Simulation summary

formula  space group  case  measured  functional  remark  result
orthorhombic Ge₂Si  Imm2, orthorhombic  4 GPa  -  LDA  -  volume 20.1 Å³/atom
rhombohedral ordered GeS₀.₅Se₀.₅  R3̄m, rhombohedral  -  -  MACE-MPA-0 (machine-learned potential)  without LO-TO splitting  top optical phonon 195 cm-1
PdCo3  R-3m  -0.75% biaxial strain in the (0001) plane  -  rSCAN  -  calculated band gap 0.00 eV
orthorhombic AuNi₄Co₂Fe  Pmm2, orthorhombic  -  -  MACE-MPA-0 (machine-learned potential)  -  energy of formation 0.05 eV/atom
monoclinic ordered Ta₀.₅Nb₀.₅O₂  P2₁/c, monoclinic  -  -  MACE-MPA-0 (machine-learned potential)  -  shear modulus (Hill average) 73.03 GPa; Young's modulus (Hill average) 200.3 GPa
tetragonal SnSi₂  I4/mmm, tetragonal  -  -  PBEsol  -  volume 18.9 Å³/atom
rhombohedral Ti₂Si₃C₅  R3m, rhombohedral  -2.4% equibiaxial strain in (0001)  -  r2SCAN  -  calculated smallest direct gap 1.190 eV
orthorhombic IrTbSi₂  Immm, orthorhombic  -  -  PET-OMat-S (machine-learned potential)  -  energy of formation -0.95 eV/atom
Ta3CrC2  P63/mmc  -  -  MACE-MPA-0 (machine-learned potential)  -  shear modulus (Hill average) 97.55 GPa; Young's modulus (Hill average) 256.8 GPa; elastic constant C11 385.6 GPa; elastic constant C12 219.4 GPa; elastic constant C13 137.2 GPa; elastic constant C33 355.7 GPa
tetragonal ordered CaSe₀.₂₅Te₀.₇₅  P4̄m2, tetragonal  -  -  r2SCAN  -  energy of formation -1.75 eV/atom
tetragonal ScAuCs₂I₆  P4/mmm, tetragonal  -  -  PET-OMat-S (machine-learned potential)  -  energy of formation -1.20 eV/atom
tetragonal Zr₂MgP₃Cl  P4/mmm, tetragonal  -  -  RPBE  doubtful: it includes the strain energy of another functional's geometry  energy of formation -1.01 eV/atom
WMoSTe3  Imm2  -3% biaxial strain in the (010) plane, other dimensions held  -  PBEsol  -  calculated band gap 0.39 eV
orthorhombic Hf₃CN₂  Cmmm, orthorhombic  -  -  PET-OMat-S (machine-learned potential)  -  volume 12.0 Å³/atom
Co2FeAl  Fm-3m  +1.5% uniaxial strain along [001]  CoFe0.5Al0.5 (Pm-3m): ordered moment = 2.68 μB (film, 10 nm, for Fe, 300 K, XMCD sum rules)  PBE+rVV10L  -  mean Fermi velocity 6.371 10⁵ m/s; largest spin moment on one atom 2.752 μB
naumannite (silver selenide)  -  +0.75% equibiaxial strain in (001)  unstrained Ag2Se (P212121): volume = 19.86 Å³/atom (290 K, diffraction)  PET-MAD-S 1.6 (machine-learned potential)  -  volume 20.1 Å³/atom